In2Al2NAs3 in #25, +2% uniaxial strain along [001] / r2SCAN meta-GGA / volume per atom: 21.8 A^3/atom
TiNiAl4 in I212121 / r2SCAN meta-GGA / volume per atom: 14.7 A^3/atom
Zr6CN4O in #5, -1.5% biaxial strain in the (001) plane / DFT (PBEsol) / volume per atom: 11.8 A^3/atom
Ca2NCl in R-3m / vdW-DF2 / volume per atom: 20.1 A^3/atom
Nb2Cu in #194, at 5 GPa / MACE-MPA-0 (machine-learned potential) / volume per atom: 15.8 A^3/atom
In2O3 in C2/m, at 2 GPa / r2SCAN meta-GGA / volume per atom: 12.2 A^3/atom; vs experimental value: In2O3 (R-3c) at ambient pressure: volume 12.61 Å³/atom (diffraction)
Au3InSb2 in #63, -1% uniaxial strain along [100] / N12 / volume per atom: 23.0 A^3/atom
Hf3Zr3PdSb2 in #189, +4.5% biaxial strain in the (0001) plane / DFT (PBEsol) / volume per atom: 22.0 A^3/atom
Ti2CuAl4 in #166 / r2SCAN meta-GGA / volume per atom: 15.4 A^3/atom
SrCu2GeO4 in P3221 / MACE-MPA-0+D3(BJ) (machine-learned potential) / volume per atom: 12.8 A^3/atom
PdAgCuO4 in #74, -0.5% biaxial strain in the (001) plane / DFT (PBEsol) / volume per atom: 11.6 A^3/atom
Mg4RhHg2Ag in #166 / SevenNet-0 (machine-learned potential) / volume per atom: 18.7 A^3/atom
Cu2HgSiSSe3 in #8 / r2SCAN meta-GGA / volume per atom: 21.7 A^3/atom
W6Mo3Cr3C7N5 in P1 / HSE06 hybrid DFT / volume per atom: 9.6 A^3/atom
CuAu-type NbIr / AM05 / volume per atom: 15.5 A^3/atom; vs experimental value: volume 15.65 Å³/atom (diffraction)
Zn6S3Se2Te in #160 / r2SCAN meta-GGA / volume per atom: 22.0 A^3/atom